Simulation summary

With HSE06, we obtain for Zn2GaO2N (Cmc2_1, No. 36) (remark: or more) a smallest HSE06 direct gap between the first and second conduction bands near the band edge of 3 eV.

With linear response in PBEsol, we obtain for Ag3SiS4 (I-42m, No. 121) an electron-phonon coupling strength of 0.82.

Calculations on Cs3Sn2I7 (I4/mmm, No. 139) with r²SCAN+rVV10, without spin-orbit coupling, over all directions yield an effective mass of electrons of 0.20 m0.

Calculations on Sc2BiO (P4/nmm) with r2SCAN yield an unscreened plasma frequency ωp from the r²SCAN functional of 3.25 eV, a ρ(300 K) for 8 nm × 8 nm wire from r2SCAN of 43.1 μΩ-cm, a Ziman resistivity ρe-ph at T = 77 K (r²SCAN) of 5.63 μΩ-cm, a τ_Drude (300 K, r2SCAN) of 11.0 fs, a r2SCAN phonon-limited TCR at 300 K of 0.384 % per K and a r2SCAN electrical resistivity anisotropy ratio (max/min) of 18.04.

Calculations on Sr2Ir (Fm-3m, No. 225) with r2SCAN yield a magnetic moment per atom of 0.00 μB per atom.

Calculations on Pd13Te3 (Fd-3m) with r2SCAN yield a density of 11.22 g/cc, a signed distance to the hull of all other phases (positive above) of 9 meV per atom, a cohesive energy (E_coh) of 3.97 eV per atom and a DOS at the Fermi level of 0.54 per eV per atom.

Calculations on V2AlN (P6_3/mmc, No. 194) (gap: HSE06) with PBEsol, with independent particles yield an absorber thickness for OD = 3 at λ = 193 nm of 41 nm, a film RI at 193 nm of 1.72 and an imaginary refractive index k of the film at 193 nm of 2.58.

With r²SCAN, from the Fermi surface, we obtain for SrZnGa (Imm2, No. 44) a mean plasma energy ħω_p of 3.40 eV.

With PBEsol, we obtain for the (219) surface of Pd4Cu3Al2 (I4/mmm) an electron work function of 4.62 eV.

Calculations on zinc-blende BeS (F-43m) with Boltzmann equation in r²SCAN yield a Wigner coherence term as a fraction of the total lattice thermal conductivity at 300 K (r2SCAN, Boltzmann transport) of 0.50 %, a ratio of maximum to minimum directional lattice thermal conductivity at 300 K from the Boltzmann transport equation with the r2SCAN functional of 1.00, a lowest principal lattice thermal conductivity at 300 K from the phonon Boltzmann equation with r2SCAN force constants of 149.93 W m-1 K-1, a mean ratio of phonon line width to phonon frequency at 300 K (DFT-BTE, r2SCAN) of 0.31 %, a κl,avg (300 K, phonon BTE, r2SCAN) of 149.93 W m-1 K-1 and a r²SCAN κl,avg at T = 300 K and grain size d = 20 nm of 21.38 W m-1 K-1.

With HSE06, we obtain for CuMg2AlSe4 (I-42m) a V/N of 24.1 A^3/atom.

Calculations on zirconium germanate (I4_1/amd, No. 141) with r2SCAN yield a G of 89 GPa and a Young modulus of 235 GPa.

With anisotropic Eliashberg theory in r²SCAN, we obtain for Zr4Rh7Si6 (Im-3m, No. 229) an anisotropic Migdal–Eliashberg critical temperature Tc (r²SCAN, SOC-corrected where applicable) of 0.2 K.

With r²SCAN+rVV10, we obtain for Ca3SnTe4 (R-3m, No. 166) a density of 4.84 g/cc, a signed distance to the hull of all other phases (positive above) of 26 meV per atom and a cohesive energy (E_coh) of 4.01 eV per atom.

With r2SCAN, we obtain for Ti2VC3 (P-3m1, No. 164) a density of 5.22 g/cc, a signed distance to the hull of all other phases (positive above) of 15 meV per atom, a cohesive energy (E_coh) of 6.99 eV per atom and a DOS at the Fermi level of 0.35 per eV per atom.

Calculations on CuMg2InSe4 (Cm, No. 8) with r2SCAN yield a G of 19 GPa and a Young modulus of 51 GPa.

With r²SCAN+U, we obtain for Mn3Ga2O8 (C2/m, No. 12) a magnetic moment per atom of 0.00 μB per atom.

Calculations on Hf2ZnC (Cmcm, No. 63) with r2SCAN yield a V/N of 15.6 A^3/atom.

Calculations on Sr2RhC2 (P-3m1, No. 164) with r2SCAN (remark: the magnetic order is undecided) yield a maximum atomic magnetic moment μ_max of 0.01 μB and a spin polarization ratio at the Fermi energy (absolute value) of 18 %.

With HSE06, we obtain for SrGaH5 (Pnma, No. 62) (temperature: 300) a HSE06 BTE lattice thermal conductivity κL in the best-conducting direction at 300 K of 2.04 W m-1 K-1, a κL,avg (300 K, isotopically pure, BTE, HSE06) of 1.47 W m-1 K-1, a Γ_4ph/Γ_total of heat-carrying modes (300 K, BTE, HSE06) of 27.0 %, a phonon mean free path at 50% cumulative lattice thermal conductivity at 300 K (BTE, HSE06) of 6.1 nm, a HSE06 lattice thermal conductivity in the a direction at 300 K from the phonon BTE of 1.24 W m-1 K-1 and a b-axis lattice thermal conductivity at 300 K (HSE06, phonon BTE) of 2.04 W m-1 K-1.

With r²SCAN+rVV10, we obtain for La7In3N2 (Cmmm, No. 65) a density of 6.84 g/cc, a signed distance to the hull of all other phases (positive above) of 39 meV per atom, a cohesive energy (E_coh) of 4.89 eV per atom and a DOS at the Fermi level of 0.68 per eV per atom.

Calculations on the (1 0 1) surface of BaCuTeF (P4/nmm, No. 129) with r2SCAN yield an E_surf of 0.40 J/m^2.

Calculations on AgVOF4 (P21/c) with r²SCAN+rVV10 yield an E_form of -2.49 eV per atom.

Calculations on Y4SnTe3 (Cmmm, No. 65) with r²SCAN+rVV10 yield a V/N of 29.4 A^3/atom.

Calculations on cadmium pyroantimonate (Fd-3m, No. 227) with r2SCAN yield an incompressibility of 178 GPa.

Calculations on AgCdAlTe3 (Cc, No. 9) with r²SCANh yield an ε_inf of 7.19, a minimum optical phonon frequency at q = 0 of 28 cm⁻¹ and an ω_max(Γ) with LO–TO splitting of 344 cm⁻¹.

Calculations on Pt2Mo-type MoNi2 with r2SCAN yield a G of 103 GPa and a Young modulus of 272 GPa.

With HSE06, we obtain for Ca2Ti3O8 (C2/m, No. 12) an E_form of -3.27 eV per atom.

With r2SCAN, we obtain for the (100) surface of Co3CuN (Pm-3m) an E_surf of 2.02 J/m^2.

Calculations on SrTiV3O10 (P-1, No. 2) with r²SCAN+U yield a G of 45 GPa and a Young modulus of 117 GPa.

In the lab, Ge0.5Si0.5 (diamond-type random alloy, Fd-3m) shows a highest zone-centre phonon of 490 cm⁻¹ (film, 300 K, Raman scattering). Calculations on zinc-blende Ge0.5Si0.5 with r2SCAN (remark: without LO-TO splitting) yield an ω_max(Γ) of 416 cm⁻¹.

Calculations on La2SbS5 (Pbam, No. 55) with r2SCAN yield an E_form of -1.68 eV per atom.